Calculated properties

Q: What does r²SCAN give for CuPd16Se31 (space group P1)?
A: The volume is 21 Å³/atom.

Q: What does r2SCAN+rVV10 give for Rb2Pd3S4 (space group No. 70)?
A: The volume is 24 Å³/atom.

Task: estimate the r²SCAN result for La3AlC3 (space group No. 14).
Answer: volume 19 Å³/atom

Task: estimate the r2SCAN+rVV10 result for HoSbTe3 (space group R-3m).
Answer: volume 34 Å³/atom

Task: estimate the HSE06 result for La16Ga16O47Se (space group No. 5).
Answer: volume 12 Å³/atom

Q: What does r²SCAN give for Pd3Pt4Zn (space group No. 12)?
A: The volume is 15 Å³/atom.

Q: What does r²SCAN give for Sr2TmTaO6 (space group No. 14)?
A: The volume is 14 Å³/atom.
Experiment gives it a volume of 13.90 Å³/atom (diffraction).

Task: estimate the HSE06 result for Na2FeF5 (space group No. 15).
Answer: volume 14 Å³/atom

Task: estimate the r²SCAN result for VMo4Si3 (space group No. 140).
Answer: volume 14 Å³/atom

Task: estimate the r²SCAN result for Au (space group No. 225).
Answer: volume 18 Å³/atom
As measured, it has a volume of 16.88 Å³/atom (293 K, diffraction).

Q: What does HSE06 give for K2NaAlP2 (space group No. 72)?
A: The volume is 25 Å³/atom.

Q: What does r²SCAN give for YCu4Al (space group No. 65)?
A: The volume is 15 Å³/atom.

Q: What does r²SCAN give for CaNi2F6 (space group No. 60)?
A: The volume is 12 Å³/atom.

Q: What does revTPSS give for Ta3AlC (space group No. 63)?
A: The volume is 15 Å³/atom.

Task: estimate the r²SCAN result for ordered Hf0.5Zr0.5AgGa (space group No. 187).
Answer: volume 18 Å³/atom

Q: What does r2SCAN+rVV10 give for In2AsSe (space group P-3m1) (no spin)?
A: The volume is 29 Å³/atom.

Q: What does HSE06+D3 give for KGaTe2 (space group No. 122)?
A: The volume is 33 Å³/atom.

Task: estimate the r²SCAN result for Lu2OsIr3 (space group No. 194).
Answer: volume 17 Å³/atom

Q: What does PBEsol give for Cr3Si (space group No. 223)?
A: The volume is 11 Å³/atom.
When it is measured, the volume is 11.81 Å³/atom (diffraction).

Task: estimate the PBEsol result for CdGaSbTe (space group No. 160).
Answer: volume 31 Å³/atom

Q: What does r2SCAN+rVV10 give for Ba2ZnP2 (space group Ibam)?
A: The volume is 28 Å³/atom.

Q: What does r²SCAN give for Fe3Ni8 (space group No. 123)?
A: The volume is 11 Å³/atom.

Task: estimate the r2SCAN+U result for NiGeO2 (space group No. 1).
Answer: volume 13 Å³/atom

Task: estimate the r2SCANh result for Y7V8WO32 (space group No. 82).
Answer: volume 11 Å³/atom